DFT results

Calculations on orthorhombic Ca2CeO4 (Pbam) with DFT-r2SCAN yield a bulk modulus of 112 GPa.
With r2SCAN+rVV10, we obtain for tetragonal ZrHg (P4/mmm) a ΔHf of -0.3 eV atom⁻¹.
With r2SCAN+rVV10, we obtain for orthorhombic KCaP (Pnma) an average volume per atom of 28 A^3/atom.
Calculations on trigonal ThW2O8 (P-3m1) with DFT-r2SCAN yield an electron effective mass of 1.72 m_0.
As measured, Li3N (P6/mmm) has a volume of 11.36 Å³/atom (diffraction). With DFT-r2SCAN, we obtain for alpha-Li3N an average volume per atom of 11 A^3/atom.
With r2SCAN+rVV10, we obtain for the orthorhombic HfP2S6(110) surface (Fdd2) a semilocal ionization energy of 6.28 eV and a semilocal EA of 3.79 eV.
With r2SCAN+rVV10, we obtain for the cubic Pt3Tl(111) surface (Pm-3m) a surface energy of 1.5 J/m^2.
With r2SCAN+rVV10, we obtain for monoclinic ThZrTe6 (Pm) a ΔHf of -0.9 eV atom⁻¹.
Experimentally, MoS2 (P63/mmc) has a volume of 17.73 Å³/atom (diffraction). Calculations on 2H-MoS2 with r2SCAN+D4 yield an average volume per atom of 18 A^3/atom.
With VASP (PBEsol with hybrid band edges), we obtain for GaAs with 40% GaP, doped with 10^17.9 cm⁻³ Be, grown at 1000 °C with anion share 0.3 a base-10 logarithm of the hole concentration per cm³ of 17.83, an acceptor ionization energy of 0.0278 eV and a dopant supersaturation of -1.00 eV.
Calculations on orthorhombic SrSc2Se4 (Cmcm) with DFT-HSE06 yield a theoretical min. direct gap of 1.85 eV.
Calculations on orthorhombic CsNiRu2As3 (Immm) with r2SCAN+rVV10 yield a ΔHf of -0.4 eV atom⁻¹.
Calculations on the triclinic NiRhSb2Te2(100) surface (P-1) with RPBE yield a RPBE ΔE_ads(*C) of 4.45 eV, a RPBE Ead(CH3) of 1.33 eV and a RPBE-calculated ΔE_ads(C) − ΔE_ads(CH3) of 3.12 eV.
Experiment gives BN (cubic, zincblende, F-43m) a density of 3.48 g/cm³ (theoretical density). With r2SCAN+D4, we obtain for BN (P-6m2) a calculated density of 2.32 g/cm3 and a decomposition energy ΔEd (compound minus competing phases) of -1248 meV/atom.
Calculations on the (211) surface of Ba3BiO (Pm-3m) with r2SCAN+rVV10 yield a surface energy of 0.5 J/m^2.
With r2SCAN+rVV10, we obtain for Tl2Zn3S4 (P-4m2) a calculated density of 6.13 g/cm3, a decomposition energy ΔEd (compound minus competing phases) of 43 meV/atom and a cohesive energy of the solid of 3.20 eV atom⁻¹.
With DFT-r2SCAN, we obtain for the orthorhombic LaDySi(101) surface (Pnma) a surface energy of 1.0 J/m^2.
With our DFT code (LDA), we obtain for the AlInP2-on-GaInAs2 stack (GaInAs2 strain +0.25%, cation-first sequence) (remark: positive if it keeps its carrier in the second material) a VB offset of 0.395 eV and a conduction band offset (CBO) of 1.14 eV.
Calculations on Ca3Al2Ge2 (Immm) with DFT-PBE yield an average volume per atom of 25 A^3/atom.
Calculations on tetragonal BaLuSb (I4/mmm) with r2SCAN+rVV10 yield a net magnetic moment μ of 0.3 Bohr magnetons per atom.
With r2SCAN+rVV10, we obtain for Heusler LiNi2Sn a theoretical VBM–CBM gap of 0.0 eV.
With r2SCAN+rVV10, we obtain for monoclinic Sr3Sn4Se7 (C2) an average volume per atom of 29 A^3/atom.
Measurements on KTbS2 (R-3m) find a volume of 25.94 Å³/atom (295 K, diffraction). With DFT-r2SCAN, we obtain for rhombohedral KTbS2 (R-3m) an average volume per atom of 26 A^3/atom.
With VASP (PBEsol, Makov-Payne), we obtain for threefold oxygen vacancy next to both dopants in (Ta, Sc) co-doped HfO2 at Δμ(O) = −4 eV a thermal ionisation energy of the first trapped electron of 1.37 eV, a first-electron relaxation energy of 1.12 eV, an optical detrapping energy of the first captured electron of 2.48 eV, a U_eff of 0.192 eV and an E_binding of 0.574 eV.
Calculations on tetragonal SrAuBi (P4/nmm) with r2SCAN+rVV10 yield a net magnetic moment μ of 0.0 Bohr magnetons per atom.
With Band-to-band tunnelling model with HSE06 gap and PBE momentum matrix elements, we obtain for 40 µm of 3C-AlGaN2, doped to 2e15 cm⁻³ (remark: an upper limit) a tunneling current density at breakdown (log10) of -20 A/cm².
With DFT-PBE, we obtain for Ag with 0.3% Sb, 25 nm grains and Σ5(310) boundaries an energy of segregation of -0.373 eV.
With DFT-PBE, we obtain for Rb3BaAu2Sn2 (R-3m) (no spin) a theoretical VBM–CBM gap of 0.0 eV.
With DFT-r2SCAN, we obtain for monoclinic ZnInAlO4 (P2/m) a net magnetic moment μ of 0.0 Bohr magnetons per atom.
With DFT-HSE06, we obtain for monoclinic Na3AlO3 (C2/m) a theoretical VBM–CBM gap of 4.5 eV.
Calculations on SrIr2 (Fd-3m) with DFT-PBE yield an average volume per atom of 19 A^3/atom.
With PET-MAD (on structures that it relaxed, not DFT), we obtain for the tetragonal TmNiBN(001) surface (P4/nmm) an Ea(NH3(g) dissociative adsorption, MLIP//MLIP) of 0.29 eV and an energy barrier for NH3(ads) dissociation from a machine learning force field (MLFF), with structures optimised by the same model of 0.96 eV.